DFT results

- SiNb2N3 (P-3m1): PBE (remark: doubtful: the k-mesh, or the interpolation on it, may be too coarse) electronic DOS in a window of about ±0.2 eV centered on the Fermi energy 0.420 states/eV per atom
- W4S7Se (Pm): PBE+D3(BJ) cell length a 5.485 Å, lattice parameter b 3.168 Å, lattice constant c 12.23 Å, density 8.118 g/cm3, average distance from each atom to its closest neighbor 2.417 Å, interaxial angle β in the conventional cell 90.02 degrees
- tungsten molybdenum rhenium sulfide W2MoReS8 (P3m1), (11-20) biaxial strain, ε = +1.6%: PBE+D3(BJ) cell length a 3.184 Å, lattice constant c 24.43 Å, density 7.085 g/cm3, average distance from each atom to its closest neighbor 2.403 Å, shortest bond length from Re to its first coordination sphere 2.390 Å, maximum distance from Re to its first-shell neighbors 2.402 Å
- α-Ga2O3 (R-3c), -2% [0001] uniaxial strain: LDA m_e* 0.23 m_e [experiment: Ga2O3 (alpha (corundum, rhombohedral), R-3c): electron mass = 0.316 m_e (film, along c, infrared ellipsometry)]
- KRbSeBr6 (P4/nmm): MACE-MPA-0 (machine-learned potential) atomic volume 35 Å³/atom
- wurtzite LiF, (0001) biaxial strain, ε = -1%: PBEsol cell length a 3.066 Å, lattice constant c 4.862 Å, density 2.176 g/cm3, average distance from each atom to its closest neighbor 1.857 Å, shortest bond length from Li to its first coordination sphere 1.857 Å, maximum distance from Li to its first-shell neighbors 1.870 Å [experiment: unstrained LiF (phase not stated): density = 2.64 g/cm³ (single crystal, 4 K)]
- ordered Sn0.75Ge0.25O2 (Cmmm), -1% [010] uniaxial strain: PBEsol cell length a 6.604 Å, lattice parameter b 6.573 Å, lattice constant c 6.300 Å, density 6.761 g/cm3, average distance from each atom to its closest neighbor 1.971 Å, shortest bond length from Sn to its first coordination sphere 2.030 Å
- ordered TiNCl0.5Br0.5 (Pmm2), (001) biaxial strain, ε = -0.75%: PBE+D3(BJ) maximum distance from N to its first-shell neighbors 2.000 Å, perpendicular strain ε_⊥ along the (001) normal 0.607 %
- Si4C3Ge (P3m1): rev-vdW-DF2 cell length a 3.044 Å, lattice constant c 13.27 Å, density 3.446 g/cm3, average distance from each atom to its closest neighbor 1.956 Å
- CrCdSTe (P3m1), +1% [1-100] uniaxial strain, lateral dimensions fixed: PBEsol average distance from each atom to its closest neighbor 2.640 Å, shortest bond length from Te to its first coordination sphere 2.732 Å, maximum distance from Te to its first-shell neighbors 3.075 Å
- scandium zinc indium oxide ScZnInO4 (R3m), (0001) biaxial strain, ε = +2%: PBEsol energy difference ΔE with respect to the unstrained lattice 9.076 meV/atom, avg. in-plane stress (+ = tension) 5.737 GPa
- Cu2GaAlO4 (P2/m): HSE06 calculated band gap 3.0 eV [experiment: CuAl0.5Ga0.5O2 (alloy, R-3m): band gap = 2.84 eV (optical absorption)]